Computed values

Q: What does r2SCAN meta-GGA give for the Ru-Ni-Al compound RuNiAl₂ (#123)?
A: The density of electronic states g(E) within roughly 0.2 eV on either side of the Fermi level is 0.330 states/eV per atom and the average Fermi velocity is 5.559 10⁵ m/s.

Q: What does GGA-PBE give for lanthanum ruthenium silicide (LaRu₃Si₂) (#191) (-1.5% strain applied along the [0001] axis)?
A: The density of electronic states g(E) within roughly 0.2 eV on either side of the Fermi level is 0.870 states/eV per atom and the σ (uniaxial, tension positive) is -0.757 GPa.

Q: What does rSCAN give for the W-Ni compound WNi₂ (#139)?
A: The density of electronic states g(E) within roughly 0.2 eV on either side of the Fermi level is 0.589 states/eV per atom and the average Fermi velocity is 1.821 10⁵ m/s.

Task: estimate the DFT-LDA result for cubic perovskite BaNbO₃ (remark: doubtful).
Answer: density of electronic states g(E) within roughly 0.2 eV on either side of the Fermi level 0.243 states/eV per atom

In the lab, Ni3Al (cubic Cu3Au type (L1_2), Pm-3m) at ambient pressure shows an ordered moment of 0.075 μB (for Ni, magnetisation).
Q: What does r2SCAN meta-GGA give for gamma′-Ni3Al (Pm-3m) (at 12 GPa)?
A: The density of electronic states g(E) within roughly 0.2 eV on either side of the Fermi level is 0.555 states/eV per atom, the average Fermi velocity is 3.308 10⁵ m/s, the spin polarization near the Fermi level is -61.85 % and the max. atomic spin moment ms is 0.316 μ_B.

Q: What does GGA-PBE give for the Ru-Pt compound Ru₄Pt (#164) (-3% (0001) biaxial strain, out-of-plane dimension fixed)?
A: The density of electronic states g(E) within roughly 0.2 eV on either side of the Fermi level is 0.870 states/eV per atom, the ΔE vs. the undeformed cell is 63.16 meV per atom and the mean in-plane normal stress in the tension-positive convention is -25.81 GPa.

Q: What does GGA-PBEsol give for the Au-Ag-Sn compound AuAgSn₃ (#5) (remark: doubtful)?
A: The density of electronic states g(E) within roughly 0.2 eV on either side of the Fermi level is 0.425 states/eV per atom.

Task: estimate the GGA-PBEsol result for Ti₂CN (#59) (-0.8% strain applied along the [010] axis).
Answer: density of electronic states g(E) within roughly 0.2 eV on either side of the Fermi level 0.279 states/eV per atom, ΔE vs. the undeformed cell 1.153 meV per atom and σ (uniaxial, tension positive) -4.654 GPa

As measured, unstrained SrRuO3 (perovskite, Pnma) has an ordered moment of 1.4 μB (for Ru, neutron diffraction).
Q: What does DFT-LDA give for tetragonal SRO (#140) (+1.2% strain applied along the [110] axis)?
A: The density of electronic states g(E) within roughly 0.2 eV on either side of the Fermi level is 0.843 states/eV per atom, the spin polarization near the Fermi level is -14.46 %, the max. atomic spin moment ms is 0.416 μ_B, the ΔE vs. the undeformed cell is 0.664 meV per atom and the σ (uniaxial, tension positive) is 1.579 GPa.

Q: What does WC give for In₂CO (#156)?
A: The density of electronic states g(E) within roughly 0.2 eV on either side of the Fermi level is 0.191 states/eV per atom and the average Fermi velocity is 4.269 10⁵ m/s.

Task: estimate the GGA-PBE result for the Ag-Cu-Sn compound Ag₅CuSn₂ (#6) (+3% isotropic strain within the (001) plane) (remark: doubtful: the k-mesh, or the interpolation on it, may be too coarse).
Answer: density of electronic states g(E) within roughly 0.2 eV on either side of the Fermi level 0.294 states/eV per atom

Task: estimate the PBE+D3(BJ) result for Pt3S2Se4 (P-3m1) (+0.75% uniaxial strain along [11-20]) (remark: doubtful).
Answer: density of electronic states g(E) within roughly 0.2 eV on either side of the Fermi level 0.180 states/eV per atom